Computed values

| formula | symmetry | case | theory | remark | result | lab value |
|---|---|---|---|---|---|---|
| Ca$_{2}$Ag$_{3}$Au$_{3}$Ga$_{4}$ | Imm2 | - | rVV10 | doubtful: it includes the strain energy of another functional's geometry | energy of mixing from CaAg3Ga2 and CaAu3Ga2 in the Cmmm structure -20.67 meV/atom | - |
| Ga$_{6}$Se$_{5}$S | P3m1 | +1.6% uniaxial strain along [1-100] | rVV10 | - | computed band gap 0.25 eV | - |
| TiTa2W3 | P4/mmm | - | HSE06 hybrid DFT | without LO-TO splitting | highest zone-center phonon 278 cm⁻¹ | - |
| Be$_{5}$NbO$_{6}$ | C2/m | - | r2SCAN meta-GGA | - | formation energy -2.00 eV per atom | - |
| SnTi2Te6 | C2/m | - | DFT-LDA | doubtful | density of states within about 0.2 eV of the Fermi level 0.504 states/eV per atom | - |
| ordered Si$_{2.5}$Ge$_{0.5}$P$_{4}$ | Cc | - | r2SCAN meta-GGA | - | mean distance from Si to its 4 nearest neighbours 2.251 Å; mean distance from Ge to its 4 nearest neighbours 2.325 Å | - |
| thallium(I) orthovanadate | Imm2 | -1.5% uniaxial strain along [100] | TASK | - | computed band gap 3.56 eV | - |
| LiScTe$_{2}$ | P-3m1 | - | PET-OMAD-S (machine-learned potential) | - | formation energy -1.21 eV per atom | - |
| Sr$_{2}$SeF$_{2}$ | I4/mmm | on the lattice of Ba2SeF2 | ωB97X | - | computed smallest direct gap 7.185 eV | - |
| Mg$_{2}$Ga$_{2}$O$_{5}$ | R3m | - | DFT (PBEsol) | - | electron effective mass 0.26 electron masses | - |
| AlBP$_{2}$ | Pmn2$_{1}$ | +1.6% uniaxial strain along [001] | r2SCAN meta-GGA | - | volume 15.9 Å³ per atom | - |
| Zr$_{3}$C$_{2}$ | C2/m | on the lattice of Ti3C2 | HISS+SOC | - | density of states within about 0.2 eV of the Fermi level 0.279 states/eV per atom | - |
| CuAuCdSnTe$_{4}$ | I-4 | - | DFT-LDA | - | computed band gap 0.00 eV | - |
| V$_{2}$ZrN | Cmmm | - | MACE-MPA-0 (machine-learned potential) | - | volume 13.8 Å³ per atom | - |
| ordered Ba$_{0.2}$Sr$_{0.8}$ | R-3m | - | AM05 | - | density of states within about 0.2 eV of the Fermi level 0.963 states/eV per atom; Drude plasma energy (mean over directions) 2.336 eV; Drude plasma energy (in the basal plane) 2.346 eV; Drude plasma energy (along c) 2.318 eV; resistivity times mean free path, ρλ (mean over directions) 32.56 10⁻¹⁶ Ω m²; resistivity times mean free path, ρλ (in the basal plane) 31.97 10⁻¹⁶ Ω m² | - |
| MgTl$_{2}$SnS$_{4}$ | I-42m | - | DFT (PBEsol) | - | formation energy -0.65 eV per atom | - |
| GaAl3N4 | P-4m2 | - | r2SCAN meta-GGA | without LO-TO splitting | highest zone-center phonon 838 cm⁻¹ | - |
| TaGaSeCl$_{4}$ | C2 | -1% uniaxial strain along [100] | HSE06 hybrid DFT | - | computed smallest direct gap 2.667 eV | - |
| PdPtGeSi | Pmc2$_{1}$ | - | DFT-LDA | doubtful: it includes the strain energy of another functional's geometry | formation energy -0.57 eV per atom | - |
| Ti$_{3}$Cu$_{4}$ | I4/mmm | - | r²SCAN+D3(BJ)-ATM | - | density of states within about 0.2 eV of the Fermi level 0.399 states/eV per atom; spin polarisation near the Fermi level -5.53 %; largest spin moment on one atom 0.389 μB | ordered moment 0.17 μB (single crystal, for Ti, 5 K, single-crystal neutron diffraction) |
| SrNiSnN | P4/nmm | - | HSEsol+SOC | doubtful | density of states within about 0.2 eV of the Fermi level 0.198 states/eV per atom | - |
| InFeF$_{6}$ | P-1 | -1.5% uniaxial strain along [11-20], other dimensions held | r2SCAN meta-GGA | - | highest zone-centre vibration of the computed cell 610.7 cm⁻¹; largest spin moment on one atom 4.188 μB | - |
| NdScSi | I4/mmm | - | PBEsol+U | - | magnetic moment 1.30 μB per atom | - |
| W$_{3}$SiGe$_{5}$ | C2 | - | SG4 | - | lowest optical phonon at the zone centre (negative if imaginary) 114.1 cm⁻¹ | - |